DFT results

## Sr4GeSn (R-3m)
HSE06 results
calculated smallest direct gap: 0.811 eV

## selenious anhydride (Ama2)
HSE06 results
calculated smallest direct gap: 5.405 eV

## tin silicide (SnSi₇) (R3m), on the lattice of GeSi7
MS2 results
remark: doubtful: the gap is so narrow that the bands may be crossed or inverted
calculated smallest direct gap: 0.967 eV

## cesium silver aluminum chloride (Cs₂AgAlCl₆) (Fm3̄m)
HSE06 results
calculated smallest direct gap: 3.755 eV

## Pt1 S1 Se1 (C2/m)
HSE06+D3(BJ) results
calculated smallest direct gap: 1.512 eV

## Zn3Se2Te (I-4m2)
HSE06@PBE results
calculated smallest direct gap: 1.992 eV

## fergusonite lutetium orthoniobate, +2% biaxial strain in the (001) plane
r2SCAN results
calculated smallest direct gap: 4.230 eV

## chalcopyrite magnesium silicon nitride, at 10 GPa
PBEsol results
calculated smallest direct gap: 3.536 eV
measured: MgSiN2 (Pna21): smallest direct gap = 6.35 eV (film, optical transmittance)

## caesium nitrate (Pmmn), -1% biaxial strain in the (100) plane
HSE06 results
calculated smallest direct gap: 5.222 eV

## barium aluminum tantalate (Fm3̄m), at 15 GPa
LDA results
calculated smallest direct gap: 3.706 eV

## Cd3 Pb1 S2 Se2 (C2), +3% shear strain between [001] and [010]
HSE06 results
calculated smallest direct gap: 2.674 eV

## CuGaSnTe4 (I-4), on the lattice of CuAlSnTe4
HSE06 results
calculated smallest direct gap: 1.187 eV

## S1 Se1 Ti1 (Pmn2₁), on the lattice of SnSSe
r2SCAN+rVV10 results
calculated smallest direct gap: 0.604 eV

## rubidium bisulfide (P2₁/m)
HSE06 results
calculated smallest direct gap: 4.238 eV

## As1 Au1 Si1 (R3m)
HSE06 results
calculated smallest direct gap: 1.999 eV

## magnesium boronitride (P4/mmm)
HSE06 results
calculated smallest direct gap: 1.500 eV